We ran r2SCAN+U on monoclinic Li5Fe3O8 in C2/m, monoclinic and found that its calculated density is 3.95 g/cm^3 and its signed distance to the hull of all other phases (positive above) is 27 meV per atom. When trigonal MnSiF6 in P312, trigonal is calculated with r2SCAN+U, the site magnetic moment (max.) is 4.31 μ_B, the magnetization is 0.00 T and the energy of the lowest non-ferromagnetic order relative to the ferromagnetic state is -1 meV per magnetic atom. When monoclinic RbAuBr3 in C2/m, monoclinic is calculated with HSE, the computed minimum direct energy gap is 0.94 eV. When monoclinic CaCo4O8 in C2/m, monoclinic is calculated with r2SCAN+U, the calculated density is 4.49 g/cm^3 and the signed distance to the hull of all other phases (positive above) is 36 meV per atom. When monoclinic RbCuCl2 in C2/c, monoclinic is calculated with r2SCAN+rVV10, the mean atomic volume is 26 Å^3/atom. When trigonal Ca6Zr5TiF36 in P-3m1, trigonal is calculated with PBE0, the magnetic moment is 0.0 μ_B/atom. We ran r2SCAN+U+V on monoclinic RbCu2F5 in C2/c, monoclinic (element: Cu) and found that its average U value from linear response theory with r²SCAN is 6.77 eV and its mean extended Hubbard parameter V for metal–ligand pairs (r2SCAN, linear response) is 1.12 eV. When tetragonal Li2PdTl in I4/mmm, tetragonal is calculated with r²SCAN, the computed band gap E_g is 0.0 eV. We ran r²SCAN on olivine-type Mn2SiS4 and found that its site magnetic moment (max.) is 4.34 μ_B, its magnetization is 0.00 T and its energy of the lowest non-ferromagnetic order relative to the ferromagnetic state is -65 meV per magnetic atom. We ran r²SCAN on cubic Ta2ReRh in Fm-3m, cubic and found that its calculated density is 16.79 g/cm^3, its cohesive energy (E_coh) is 7.61 eV per atom and its Fermi-level density of states is 0.44 per eV per atom. When half-Heusler TiCoSb in F-43m is calculated with GGA-PBE, the calculated density is 7.42 g/cm^3 and the cohesive energy (E_coh) is 4.99 eV per atom. When monoclinic (C12H8Cl)Cl in P21, monoclinic is calculated with r2SCAN+D4, the computed minimum direct energy gap is 2.91 eV. When tetragonal RbLi2F3 in I4/mmm, tetragonal is calculated with r2SCAN0, the computed minimum direct energy gap is 11.14 eV, the calculated density is 3.64 g/cm^3 and the signed distance to the hull of all other phases (positive above) is 19 meV per atom. When AlB2-type WB2 is calculated with GGA-PBE, the mean atomic volume is 9 Å^3/atom. When it is measured, the volume is 8.03 Å³/atom (diffraction). We ran r2SCAN+rVV10 on tetragonal NaHgCl3 in I4mm, tetragonal and found that its calculated density is 4.20 g/cm^3 and its cohesive energy (E_coh) is 2.47 eV per atom. We ran HSE on monoclinic Rb2KYBr6 in P21/c, monoclinic and found that its computed band gap E_g is 5.4 eV. We ran r²SCAN on tetragonal MgRh4As2 in P42/mnm, tetragonal and found that its mean atomic volume is 16 Å^3/atom. When orthorhombic YScSi3 in Cmcm, orthorhombic is calculated with r²SCAN, the calculated density is 3.91 g/cm^3, the signed distance to the hull of all other phases (positive above) is 29 meV per atom, the cohesive energy (E_coh) is 5.13 eV per atom and the Fermi-level density of states is 0.34 per eV per atom. When triclinic CsAgCrO4 in P1, triclinic is calculated with r²SCAN, the mean atomic volume is 20 Å^3/atom. When cubic NiTeSe in P213, cubic is calculated with r²SCAN, the formation energy is -0.2 eV per atom. We ran r2SCAN+U+rVV10 on tetragonal Rb2CuFeCl6 in I4/mmm, tetragonal and found that its formation energy is -1.5 eV per atom. When trigonal Co2BeGe2 in P-3m1, trigonal is calculated with r²SCAN, the mean atomic volume is 12 Å^3/atom. We ran r2SCAN+rVV10 on perovskite CuSeO3 in Pnma, orthorhombic and found that its magnetic moment is 0.2 μ_B/atom. When CuSeO3 (Pnma) is measured, the saturation moment per atom is 0.16 μB (powder, SQUID magnetometry in 1 T). We ran r²SCAN on rhombohedral Fe2In2Cr7S16 in R3m, rhombohedral and found that its calculated density is 3.90 g/cm^3, its signed distance to the hull of all other phases (positive above) is 6 meV per atom and its cohesive energy (E_coh) is 4.09 eV per atom. We ran r²SCAN on Nb2Mo2O11 in C2/m and found that its formation energy is -2.4 eV per atom. When cubic CaMgSn in F-43m, cubic is calculated with r²SCAN, the calculated density is 3.35 g/cm^3, the signed distance to the hull of all other phases (positive above) is 94 meV per atom and the cohesive energy (E_coh) is 2.91 eV per atom. We ran r²SCAN on tetragonal ScNi2Si2 in I4/mmm, tetragonal and found that its mismatch between the occupied Ni d states and those of Pd is 0.39 eV. We ran r2SCAN+rVV10 on trigonal Co3ZrTa2Te4 in P3m1, trigonal and found that its mean atomic volume is 23 Å^3/atom. We ran GGA-PBE on rhombohedral CuGe4P3 in R3m, rhombohedral and found that its formation energy is 0.0 eV per atom. We ran r2SCANh on monoclinic CsAuS2 in C2/c, monoclinic and found that its computed minimum direct energy gap is 2.46 eV, its calculated density is 4.92 g/cm^3 and its signed distance to the hull of all other phases (positive above) is 36 meV per atom. When hexagonal Ce(CO3)F in P-62m, hexagonal is calculated with r²SCAN, the site magnetic moment (max.) is 0.95 μ_B. We ran r2SCAN+rVV10 on trigonal CoTeBr in P3m1, trigonal and found that its calculated density is 6.29 g/cm^3, its signed distance to the hull of all other phases (positive above) is 117 meV per atom and its cohesive energy (E_coh) is 3.28 eV per atom.